First-principles data

Calculations on WPt2Cu [Pmmm] with r2SCAN meta-GGA yield a density of states within about 0.2 eV of the Fermi level of 0.633 states/eV per atom and a mean Fermi velocity of 4.915 10⁵ m/s. Calculations on Ca10CuAg [I4/mmm] (-1.2% equibiaxial strain in (110)) with DFT-LDA yield a density of states within about 0.4 eV of the Fermi level of 1.030 states/eV per atom, an energy relative to the unstrained cell of 1.205 meV/atom and a mean in-plane stress, positive in tension of -0.617 GPa. With HSE12s, we obtain for ordered Zr2Sn0.5Ge0.5 [Imma] a volume of 21.5 Å³ per atom. With optB88-vdW, we obtain for Rb2SeI4 [I4/mmm] (remark: without LO-TO splitting) a highest zone-center phonon frequency of 140 cm⁻¹. Calculations on Mg2HgGe [Fm-3m] with DFT-LDA yield a volume of 19.0 Å³ per atom. With MACE-MPA-0 (machine-learned potential), we obtain for Rb4AuBr3 [Cmmm] (remark: without LO-TO splitting) a highest zone-center phonon frequency of 91 cm⁻¹. With DFT-LDA, we obtain for RbCa2Cl5 [Immm] (remark: without LO-TO splitting) a highest zone-center phonon frequency of 283 cm⁻¹. With PET-MAD-S 1.6 (machine-learned potential), we obtain for Ba2GeTe2F2 [P-4m2] a formation energy of -2.38 eV per atom. Calculations on Ir3Pd3Ge2Si [P-6] with PET-OMAD-S (machine-learned potential) yield a shear modulus (Hill average) of 53.44 GPa, a Young's modulus (Hill average) of 147.7 GPa, an elastic constant C11 of 289.2 GPa, an elastic constant C12 of 215.7 GPa, an elastic constant C13 of 165.6 GPa and an elastic constant C33 of 237.8 GPa. With DFT-LDA, we obtain for V3S2 [I4/mmm] a volume of 13.7 Å³ per atom. With r2SCAN meta-GGA, we obtain for Ir6PbGe5 [R32] a density of states within about 0.4 eV of the Fermi level of 0.378 states/eV per atom, a highest zone-centre vibration of the computed cell of 239.4 cm⁻¹ and an energy of mixing from IrPb and IrGe in the P63/mmc structure of -26.77 meV/atom. Calculations on ordered Nb3Mo0.5W1.5 [Amm2] with r2SCAN meta-GGA yield a density of states within about 0.4 eV of the Fermi level of 0.861 states/eV per atom, a highest zone-centre vibration of the computed cell of 245.9 cm⁻¹ and an energy of mixing from Nb3Mo2 and Nb3W2 in the I4/mmm structure of 0.504 meV/atom. With r2SCAN meta-GGA, we obtain for CdAgCu [I4mm] a resistivity from phonons at 300 K (in the basal plane) of 4.269 μΩ cm, a resistivity from phonons at 300 K (along c) of 5.431 μΩ cm, an electron-phonon coupling constant λ of 0.305 and an electrons' mean free path at 300 K of 18.92 nm. Experimentally, CdS (P63mc) has a thermal conductivity of 20 W/(m K) (283 K, handbook value), a thermal conductivity of 14 W/(m K) (greenockite, in the basal plane) and a thermal conductivity of 20 W/(m K) (wurtzite, along c). Calculations on wurtzite cadmium(II) sulfide [P63mc] with DFT (PBEsol) yield a mean lattice thermal conductivity at 300 K of 14.41 W/(m K), a lattice thermal conductivity across the c axis at 300 K of 14.22 W/(m K), a lattice thermal conductivity along the c axis at 300 K of 14.79 W/(m K) and a mean lattice thermal conductivity at 300 K with a single isotope of each element of 15.19 W/(m K). Calculations on NbMoSi4 [P4/mmm] with DFT-LDA yield a volume of 13.7 Å³ per atom. Calculations on Cs4Ba3SrAs2Sb2 [Fmm2] with r2SCAN meta-GGA (remark: doubtful) yield a hole mass (harmonic mean over directions) of 1.657 m_e. Calculations on Sc2IrCo [Fm-3m] with r2SCAN meta-GGA yield a net magnetic moment of 0.09 μB per atom. With DFT (PBEsol), we obtain for LaInTe [P4/nmm] a formation energy of -1.01 eV per atom. With DFT (PBEsol), we obtain for ordered ScAuSn0.25Ge0.75 [P-43m] a formation energy of -0.76 eV per atom. Calculations on ordered CdSe0.5S0.5 [P3m1] (superlattice with 2/2 periodicity) with HSE06 hybrid DFT yield a calculated band gap of 1.69 eV. Calculations on ordered Ba1.5Sr0.5SnTe3 [Cm] with DFT (PBEsol) yield a density of 5.558 g/cm³, a mean distance to the nearest neighbour of 3.261 Å, a lattice constant a of 24.59 Å, a lattice constant b of 4.719 Å, a lattice constant c of 8.202 Å and a β of the conventional cell of 109.4 °. With HSE06 hybrid DFT, we obtain for Ir2AlSi [Fm-3m] a formation energy of -0.68 eV per atom. With SOGGA, we obtain for TiSiC2 [R3m] (+1% [0001] uniaxial strain) a volume of 11.6 Å³ per atom. With r2SCAN+rVV10, we obtain for Pb2BiNbO6 [R3] (remark: without LO-TO splitting) a highest zone-center phonon frequency of 691 cm⁻¹.